Task: estimate the r2SCAN result for Al2GaN3 (Immm, no. 71) (at 4 GPa).
Answer: volume 8.5 Å³ per atom

Q: What does rVV10 give for FeSi2 (P4/mmm) (-1% uniaxial strain along [001])?
A: The volume is 12.6 Å³ per atom.
In experiments on unstrained FeSi2 (P4/mmm), the volume is 12.88 Å³/atom (diffraction).

Q: What does PBEsol give for D022 NbPd3 (I4/mmm)?
A: The volume is 15.0 Å³ per atom.
In the lab, NbPd3 (I4/mmm) shows a volume of 15.01 Å³/atom (diffraction).

Q: What does PET-OMAD-S (machine-learned potential) give for Cu3RuSc4 (Im-3m, no. 229)?
A: The volume is 16.3 Å³ per atom.

Task: estimate the PBEsol result for BaBiO6P (P312, no. 149).
Answer: volume 14.5 Å³ per atom

Q: What does mBEEF give for Ba2CdF6 (P-3m1, no. 164)?
A: The volume is 16.5 Å³ per atom.

Task: estimate the HSE06 result for In2Te5 (I4/m, no. 87) (-1.5% biaxial strain in the (001) plane).
Answer: volume 35.0 Å³ per atom
In experiments on unstrained In2Te5 (C2/c), the volume is 35.19 Å³/atom (diffraction).

Q: What does PET-MAD-S 1.6+D3(BJ) (machine-learned potential) give for SSc4Se3Te2 (C2, no. 5) (-1% biaxial strain in the (010) plane)?
A: The volume is 25.7 Å³ per atom.

Task: estimate the PET-OMat-S (machine-learned potential) result for NbTi3Zn2 (P4/mmm, no. 123).
Answer: volume 16.4 Å³ per atom

Task: estimate the r2SCAN result for HfO8PbZr2 (I-42m, no. 121) (at 7.5 GPa).
Answer: volume 11.2 Å³ per atom

Task: estimate the PET-OMAD-S+D3(BJ) (machine-learned potential) result for KNaP2Zn2 (P-3m1, no. 164).
Answer: volume 20.3 Å³ per atom

Q: What does LDA give for Mo2TaTi (Fm-3m, no. 225)?
A: The volume is 15.4 Å³ per atom.

Task: estimate the PBEsol result for BaTeBr (Immm).
Answer: volume 37.7 Å³ per atom

Q: What does Tersoff (force field) give for 4H-Ge (P63/mmc, no. 194)?
A: The volume is 22.6 Å³ per atom.
Experimentally, Ge (Fd-3m) has a volume of 22.64 Å³/atom (298 K, diffraction).

Task: estimate the r2SCAN+D3(BJ) result for BeTe4Zn3 (P-4m2, no. 115).
Answer: volume 26.5 Å³ per atom

Task: estimate the PBEsol result for ZrAuZn (I4mm).
Answer: volume 17.3 Å³ per atom

Task: estimate the BEEF-vdW result for CdPbC4N4S4 (C2) (remark: doubtful: it relaxed to a cell whose proportions differ from the given one's by over 8%).
Answer: volume 21.8 Å³ per atom

Task: estimate the optB88-vdW result for Pt2Se3Te (P3m1, no. 156).
Answer: volume 23.1 Å³ per atom

Q: What does PBEsol give for NbCu4 (I4/m)?
A: The volume is 12.6 Å³ per atom.

Q: What does LDA give for S2SeTeTi2 (P3m1, no. 156)?
A: The volume is 19.8 Å³ per atom.

Q: What does r2SCAN+D3(BJ) give for GaIn5Sb6 (C222, no. 21)?
A: The volume is 33.5 Å³ per atom.

Q: What does r2SCAN give for HIK2Se (P21/m, no. 11)?
A: The volume is 33.3 Å³ per atom.

Q: What does AM05 give for Hg3PbTe4 (P-43m, no. 215)?
A: The volume is 38.1 Å³ per atom.

Task: estimate the HSE06 result for Ge2MgNdPt (I-4m2, no. 119).
Answer: volume 19.3 Å³ per atom

Q: What does r2SCAN+SOC give for Ge4NbV (C2/m, no. 12)?
A: The volume is 15.4 Å³ per atom.

Q: What does MACE-MPA-0 (machine-learned potential) give for BIr (Pnma, no. 62)?
A: The volume is 11.1 Å³ per atom.

Q: What does optPBE-vdW give for AlZnZr2 (P4/mmm, no. 123)?
A: The volume is 19.1 Å³ per atom.

Q: What does PBEsol give for Cd7S4Se2Te (Cm, no. 8)?
A: The volume is 26.8 Å³ per atom.

Q: What does optPBE-vdW give for Br4K2NaRb (P2/m, no. 10) (+3% biaxial strain in the (001) plane)?
A: The volume is 36.6 Å³ per atom.

Task: estimate the r2SCAN result for Br4HgIn2Pb (C2/m, no. 12).
Answer: volume 33.5 Å³ per atom

Q: What does PBEsol give for cubic BaF2 (-1% biaxial strain in the (001) plane)?
A: The volume is 19.0 Å³ per atom.
In the lab, unstrained BaF2 (Fm-3m) shows a volume of 19.86 Å³/atom (diffraction).

Q: What does PBEsol give for TiW3 (P4/mmm, no. 123)?
A: The volume is 15.5 Å³ per atom.